DFT results

Within r2SCAN+rVV10, Mo3Sb7 (Im-3m) is found to have a unit-cell parameter a of 9.585 Å. In experiments on it, a = 9.568 Å (polycrystal, diffraction).
Within vdW-DF2, hcp magnesium is found to have a unit-cell parameter a of 3.193 Å and a lattice constant c of 5.240 Å. In experiments on it, a = 3.2, c = 5.2 Å (hexagonal, 293 K).
Within r2SCANh, rocksalt rubidium iodide is found to have a unit-cell parameter a of 7.400 Å. Measurements on RbI (Fm-3m) find a = 7.34 Å.
CuAl2-type dimanganese boride was studied in PBE+D3, where its unit-cell parameter a equals 5.027 Å and its lattice constant c equals 4.105 Å. In the lab, it shows a = 5.148, c = 4.208 Å (CuAl2 type, X-ray diffraction).
Mg3Cd (P63/mmc) was studied in HSEsol, where its unit-cell parameter a equals 6.231 Å and its lattice constant c equals 5.072 Å. As measured, it has a = 6.31 Å (hP8).
Within AM05, RhPb (P6/mmm) is found to have a unit-cell parameter a of 5.654 Å and a lattice constant c of 4.451 Å. When it is measured, a = 5.678, c = 4.428 Å (diffraction).
cubic USi₃ (uranium trisilicide) (Pm3̄m) was studied in r2SCAN0, where its unit-cell parameter a equals 4.046 Å. Experimentally, it has a = 4.03 Å (cubic, X-ray diffraction).
Within rVV10, tetragonal MoNa₃O₄Cl (P4/nmm) is found to have a unit-cell parameter a of 7.481 Å and a lattice constant c of 5.315 Å. Experiment gives it a = 7.494, c = 5.341 Å (296 K, diffraction).
Within BLYP, BaCoF4 (Cmc21) is found to have a unit-cell parameter a of 4.255 Å, a lattice parameter b of 15.116 Å and a lattice constant c of 6.009 Å. In the lab, it shows a = 4.21, b = 14.628, c = 5.852 Å (diffraction, on the paper's own axes).
Within r2SCAN+D4, monoclinic lanthanum vanadate is found to have a unit-cell parameter a of 6.710 Å, a lattice parameter b of 7.267 Å, a lattice constant c of 8.376 Å and a β of 125.80 degrees. As measured, it has b = 7.276, c = 6.724 Å (monoclinic monazite, 300 K, P21/n setting, powder XRD, on the paper's own axes).
Within optB88-vdW, WTe2 (Pmn21) is found to have a unit-cell parameter a of 3.539 Å, a lattice parameter b of 6.318 Å and a lattice constant c of 14.393 Å. When it is measured, a = 6.282, c = 14.07 Å (Td orthorhombic, 300 K, powder XRD, on the paper's own axes).
colquiriite LiCAF was studied in r2SCAN+rVV10, where its unit-cell parameter a equals 4.965 Å and its lattice constant c equals 9.611 Å. Experiment gives it a = 5.007, c = 9.642 Å (diffraction).
Within HSE06+D3, MoSi2-type Al₂Os is found to have a unit-cell parameter a of 3.112 Å and a lattice constant c of 8.196 Å. When Al2Os (I4/mmm) is measured, a = 3.162, c = 8.302 Å (MoSi2 type).
chalcopyrite cadmium tin arsenide (I4̄2d) was studied in vdW-DF2, where its unit-cell parameter a equals 6.408 Å and its lattice constant c equals 12.575 Å. In the lab, CdSnAs2 (I-42d) shows a = 6.093, c = 11.936 Å (chalcopyrite, 300 K).
cubic SnMnPd₂ (Fm3̄m) was studied in RPBE, where its unit-cell parameter a equals 6.488 Å. As measured, SnMnPd2 (Fm-3m) has a = 6.38 Å (L21, 298 K).
Within r2SCAN+D3, orthorhombic CuMg₂ (Fddd) is found to have a unit-cell parameter a of 5.174 Å, a lattice parameter b of 8.880 Å and a lattice constant c of 18.044 Å. Experiment gives it a = 5.29, c = 18.33 Å (on the paper's own axes).
tetragonal GdC₂ (gadolinium dicarbide) (I4/mmm) was studied in DFT-PBEsol, where its unit-cell parameter a equals 3.672 Å and its lattice constant c equals 6.212 Å. Measurements on it find a = 3.71, c = 6.26 Å (CaC2 type).
Within vdW-DF2, AuCu3-type Pd₃Lu is found to have a unit-cell parameter a of 4.213 Å. Experiment gives it a = 4.036 Å (diffraction).
filled skutterudite Os₄EuSb₁₂ was studied in RPBE, where its unit-cell parameter a equals 9.493 Å. As measured, it has a = 9.325 Å (single crystal, 296 K, single-crystal X-ray diffraction).
cubic EuO (europium monoxide) (Fm3̄m) was studied in DFT (r2SCAN), where its unit-cell parameter a equals 5.047 Å. Experimentally, EuO (Fm-3m) has a = 5.144 Å (298.15 K).
orthorhombic TaTlS₃ (Pnma) was studied in DFT (LDA), where its unit-cell parameter a equals 8.962 Å, its lattice parameter b equals 3.432 Å and its lattice constant c equals 13.902 Å. As measured, it has a = 9.228, b = 3.503, c = 14.209 Å (diffraction, on the paper's own axes).
half-Heusler yttrium platinum antimonide was studied in vdW-DF2, where its unit-cell parameter a equals 6.816 Å. Experimentally, it has a = 6.516 Å (diffraction).
L21 AlZrNi₂ was studied in hybrid DFT (HSE06), where its unit-cell parameter a equals 6.083 Å. As measured, it has a = 6.12 Å.
hexagonal Pd₂Ge was studied in vdW-DF3-opt2, where its unit-cell parameter a equals 6.754 Å and its lattice constant c equals 3.430 Å. As measured, Pd2Ge (P-62m) has a = 6.67 Å (C22).